* orthorhombic SnS2 (tin disulfide) in Pbcn: AM05 volume 22.3 A^3/atom
* paratellurite (tellurium dioxide), -3% biaxial strain in the (110) plane: r2SCAN meta-GGA volume 14.2 A^3/atom [experiment: unstrained TeO2 (P41212): volume = 14.70 Å³/atom (diffraction)]
* tetragonal Zr-Rh-Ag compound ZrRh2Ag in P4/mmm: DFT (PBEsol) volume 15.6 A^3/atom
* tetragonal Ta-Mo compound Ta3Mo in P4/nmm: r2SCAN+SOC volume 17.3 A^3/atom
* Cr7Ge in Pm-3: HSE06 hybrid DFT volume 11.4 A^3/atom
* tetragonal strontium nickel silicide (SrNi2Si2) in I4/mmm, -1.2% biaxial strain in the (001) plane: HSE06 hybrid DFT volume 16.7 A^3/atom
* Mg5ZnS2Te4 in P3m1, +2.4% biaxial strain in the (0001) plane: HSE06 hybrid DFT volume 30.0 A^3/atom
* monoclinic ScBi2SbSe2Te4 in Pm: r2SCAN+D3(BJ) volume 31.5 A^3/atom
* cubic W-Fe compound WFe2 in Fd-3m: SevenNet-l3i5 (machine-learned potential) volume 12.3 A^3/atom
* tetragonal BePbZnCdS4 in I-4: WC volume 21.6 A^3/atom
* tetragonal K2Ca2PAs in P4mm: r2SCAN meta-GGA volume 32.4 A^3/atom
* rock salt hafnium nitride, -1.2% uniaxial strain along [111]: OFR2 volume 11.3 A^3/atom [experiment: unstrained HfN (Fm-3m): volume = 11.53 Å³/atom (diffraction)]
* orthorhombic silver bismuth selenide (AgBiSe) in Pnma: PET-MAD-S 1.6 (machine-learned potential) volume 30.5 A^3/atom
* monoclinic sodium lithium mercury iodide (NaLiHg2I6) in Cm: r2SCAN meta-GGA volume 38.5 A^3/atom
* orthorhombic hafnium tantalum niobium carbide (HfTaNbC3) in Imm2, -1% uniaxial strain along [100]: SevenNet-0 (machine-learned potential) volume 11.6 A^3/atom
* trigonal In6N3PAs2 in P31m, at 2 GPa: r2SCAN+D3(BJ)-ATM volume 20.4 A^3/atom